Calculated properties

## Ta-Ti-W-Mo compound TaTiW2Mo2 [I4/mmm, #139]
DFT-HSE06 results
atomic volume: 15.9 Å³/atom

## lanthanum copper aluminum germanide LaCuAl4Ge2 [R-3m, #166]
MACE-MPA-0 (machine-learned potential) results
atomic volume: 20.2 Å³/atom

## Zr-Ti-Pd compound ZrTi2Pd5 [Imm2, #44]
PET-OMAD-S (machine-learned potential) results
atomic volume: 15.8 Å³/atom

## Y-W compound Y2W [I4/mmm, #139], external pressure of 2 GPa
DFT-PBEsol results
atomic volume: 24.4 Å³/atom

## C3H9ClSi [P21/m, #11], external pressure of 8 GPa
r2SCAN+D3(BJ) results
atomic volume: 7.8 Å³/atom
experimental value: C3H9ClSi (P21/m) at ambient pressure: volume = 11.72 Å³/atom (157 K, diffraction)

## Co-Ni compound Co3Ni4 [R3, #146]
PET-OMat-S (machine-learned potential) results
atomic volume: 10.8 Å³/atom

## ZnIn2SnSb4 [Pmm2]
SOGGA results
atomic volume: 32.5 Å³/atom

## Co-Pd compound CoPd2 [Cmcm, #63], parallel spins
DFT (LDA) results
atomic volume: 13.0 Å³/atom